crystal  symmetry  experiment  functional  remark  result
trigonal TiV2  P-3m1  -  r2SCAN  -  largest site-resolved magnetic moment 1.41 μB; magnetization 0.00 T; abs((N_↑ − N_↓)/(N_↑ + N_↓)) at EF 0.00 %; energy change from FM to the most stable non-FM ordering -82 meV per magnetic atom
hexagonal CoRu7  P-6m2  -  r2SCAN  -  largest site-resolved magnetic moment 1.35 μB; magnetization 0.00 T; abs((N_↑ − N_↓)/(N_↑ + N_↓)) at EF 0.00 %
monoclinic NaCr2S4  P2/m  -  r2SCAN  -  largest site-resolved magnetic moment 2.65 μB; magnetization 0.42 T; abs((N_↑ − N_↓)/(N_↑ + N_↓)) at EF 86 %; energy change from FM to the most stable non-FM ordering 5 meV per magnetic atom
monoclinic BaFe2(SeO3)4  P2/c  -  HSE06  -  largest site-resolved magnetic moment 4.06 μB; magnetization 0.00 T; energy change from FM to the most stable non-FM ordering -11 meV per magnetic atom
rhombohedral Cu3MgFe2O8  R-3m  -  r2SCAN  -  largest site-resolved magnetic moment 3.49 μB; magnetization 0.41 T; abs((N_↑ − N_↓)/(N_↑ + N_↓)) at EF 100 %; energy change from FM to the most stable non-FM ordering -249 meV per magnetic atom
tetragonal Na2MnSnS4  I-4  -  HSE06  -  largest site-resolved magnetic moment 4.32 μB; magnetization 0.00 T; energy change from FM to the most stable non-FM ordering -4 meV per magnetic atom
LuFeO3  P63cm  ordered moment = 2.84 μB (for Fe, at 6 K, by neutron diffraction, on a bulk sol-gel sample); LuFeO3 (Pnma): saturation magnetisation = 0.0119 T (orthoferrite, weak net moment)  r2SCAN  -  largest site-resolved magnetic moment 3.71 μB; magnetization 0.00 T; energy change from FM to the most stable non-FM ordering -219 meV per magnetic atom
rhombohedral TiCrC2  R-3m  -  r2SCAN  the magnetic order is undecided  largest site-resolved magnetic moment 1.77 μB; magnetization 0.55 T; abs((N_↑ − N_↓)/(N_↑ + N_↓)) at EF 70 %; energy change from FM to the most stable non-FM ordering 1 meV per magnetic atom
tetragonal Ba3VO5  I4/mcm  -  r²SCAN+U  the magnetic order is undecided  largest site-resolved magnetic moment 0.71 μB; magnetization 0.00 T; energy change from FM to the most stable non-FM ordering 0.0 meV per magnetic atom
tetragonal Ti3FeAs2  P-4m2  -  r2SCAN  -  largest site-resolved magnetic moment 2.34 μB; magnetization 0.00 T; abs((N_↑ − N_↓)/(N_↑ + N_↓)) at EF 0.00 %; energy change from FM to the most stable non-FM ordering -74 meV per magnetic atom
inverse Heusler Mn2RuGa  -  Mn2RuGa (C1b, F-43m): saturation magnetisation = 0.093 T (film on MgO)  r2SCAN  -  largest site-resolved magnetic moment 3.69 μB; magnetization 0.00 T; abs((N_↑ − N_↓)/(N_↑ + N_↓)) at EF 0.00 %; energy change from FM to the most stable non-FM ordering -166 meV per magnetic atom
tetragonal Fe2B  I4/mcm  ordered moment = 1.9 μB (tetragonal CuAl2-type, for Fe), saturation magnetisation = 1.51 T (293 K)  r2SCAN  -  largest site-resolved magnetic moment 2.45 μB; magnetization 1.97 T; abs((N_↑ − N_↓)/(N_↑ + N_↓)) at EF 58 %; energy change from FM to the most stable non-FM ordering 164 meV per magnetic atom
tetragonal Ba4Sc3O10  I4/mmm  -  r2SCAN  the magnetic order is undecided  largest site-resolved magnetic moment 0.34 μB; magnetization 0.13 T; abs((N_↑ − N_↓)/(N_↑ + N_↓)) at EF 100 %; energy change from FM to the most stable non-FM ordering 4 meV per magnetic atom
mullite-type YMn2O5  -  YMn2O5 (phase not stated): ordered moment = 2.78 μB (for Mn, 4.2 K, Mn4+ site, helical order, neutron diffraction)  r²SCAN+U  -  largest site-resolved magnetic moment 3.27 μB; magnetization 0.00 T; energy change from FM to the most stable non-FM ordering -7 meV per magnetic atom
antiperovskite Mn3NiN  Pm-3m  -  r2SCAN  -  largest site-resolved magnetic moment 3.08 μB; magnetization 0.00 T; abs((N_↑ − N_↓)/(N_↑ + N_↓)) at EF 0.00 %; energy change from FM to the most stable non-FM ordering -42 meV per magnetic atom
tetragonal MnGaGe  P4/nmm  ordered moment = 1.66 μB (Cu2Sb type, for Mn, M(I) site), saturation magnetisation = 0.417 T (293 K)  r2SCAN  -  largest site-resolved magnetic moment 3.43 μB; magnetization 0.00 T; abs((N_↑ − N_↓)/(N_↑ + N_↓)) at EF 0.00 %; energy change from FM to the most stable non-FM ordering -19.5 meV per magnetic atom
hexagonal Ta2Mn3Ru  P6_3/mmc  -  r2SCAN  -  largest site-resolved magnetic moment 2.60 μB; magnetization 0.00 T; abs((N_↑ − N_↓)/(N_↑ + N_↓)) at EF 0.00 %; energy change from FM to the most stable non-FM ordering -90 meV per magnetic atom
Y3Au  Pnma  -  r2SCAN  -  largest site-resolved magnetic moment 0.06 μB; magnetization 0.05 T; abs((N_↑ − N_↓)/(N_↑ + N_↓)) at EF 10 %; energy change from FM to the most stable non-FM ordering 6 meV per magnetic atom
cubic NaCo4As12  Im-3  -  r2SCAN  -  largest site-resolved magnetic moment 0.25 μB; magnetization 0.039 T; abs((N_↑ − N_↓)/(N_↑ + N_↓)) at EF 71 %; energy change from FM to the most stable non-FM ordering 5 meV per magnetic atom
trigonal Mn4Fe2Ga3  P-3m1  -  r2SCAN  -  largest site-resolved magnetic moment 3.48 μB; magnetization 1.80 T; abs((N_↑ − N_↓)/(N_↑ + N_↓)) at EF 35 %; energy change from FM to the most stable non-FM ordering 20 meV per magnetic atom
triclinic SrCaCu(PO4)2  P-1  -  r²SCAN+U  -  largest site-resolved magnetic moment 0.73 μB; magnetization 0.00 T; energy change from FM to the most stable non-FM ordering -1 meV per magnetic atom
infinite-layer SrCuO2  -  -  r2SCAN  -  largest site-resolved magnetic moment 0.46 μB; magnetization 0.00 T; energy change from FM to the most stable non-FM ordering -31 meV per magnetic atom
γ-Ti3O5  C2/c  -  r²SCAN+U  the magnetic order is undecided  largest site-resolved magnetic moment 0.61 μB; magnetization 0.27 T; energy change from FM to the most stable non-FM ordering 1 meV per magnetic atom
CoMn2O4  I41/amd  CoMn2O4 (spinel): saturation moment per atom = 0.014 μB (4 K)  r²SCAN+U  the magnetic order is undecided  largest site-resolved magnetic moment 3.33 μB; magnetization 0.00 T; energy change from FM to the most stable non-FM ordering -57 meV per magnetic atom
orthorhombic MgCoGa  Cmcm  -  r2SCAN  -  largest site-resolved magnetic moment 1.50 μB; magnetization 0.36 T; abs((N_↑ − N_↓)/(N_↑ + N_↓)) at EF 22 %; energy change from FM to the most stable non-FM ordering 7 meV per magnetic atom
monoclinic Sr2LuOsO6  P2_1/c  -  r2SCAN  -  largest site-resolved magnetic moment 1.36 μB; magnetization 0.00 T; energy change from FM to the most stable non-FM ordering -52 meV per magnetic atom
Fe4Al3  P1  -  r2SCAN  the magnetic order is undecided  largest site-resolved magnetic moment 2.80 μB; magnetization 0.00 T; abs((N_↑ − N_↓)/(N_↑ + N_↓)) at EF 0.00 %
rhombohedral Mn5Ni8Sn3  R-3m  -  r2SCAN  -  largest site-resolved magnetic moment 3.82 μB; magnetization 1.25 T; abs((N_↑ − N_↓)/(N_↑ + N_↓)) at EF 34 %; energy change from FM to the most stable non-FM ordering 10 meV per magnetic atom
monoclinic CoPO4  Cc  CoPO4 (Pnma): ordered moment = 3.1 μB (for Co, neutron powder diffraction)  r²SCAN+U+rVV10  -  largest site-resolved magnetic moment 2.89 μB; magnetization 0.00 T; energy change from FM to the most stable non-FM ordering -15 meV per magnetic atom
rhombohedral K6Li2MnMo6O24·12H2O  R-3m  -  r²SCAN+U+rVV10  the magnetic order is undecided  largest site-resolved magnetic moment 2.68 μB; magnetization 0.04 T; energy change from FM to the most stable non-FM ordering 0.0 meV per magnetic atom
orthorhombic CuSiO3  Pmma  -  r²SCAN+U+rVV10  -  largest site-resolved magnetic moment 0.74 μB; magnetization 0.00 T; energy change from FM to the most stable non-FM ordering -1.6 meV per magnetic atom
tetragonal Ti5Te4  I4/m  -  r²SCAN+rVV10  -  largest site-resolved magnetic moment 1.07 μB; magnetization 0.00 T; abs((N_↑ − N_↓)/(N_↑ + N_↓)) at EF 0.00 %; energy change from FM to the most stable non-FM ordering -27 meV per magnetic atom